DFT results

| formula | experiment | method | volume [Å³ per atom] |
|---|---|---|---|
| CrB-type SiSr | volume 27.64 Å³/atom (diffraction) | HSE06 | 27.6 |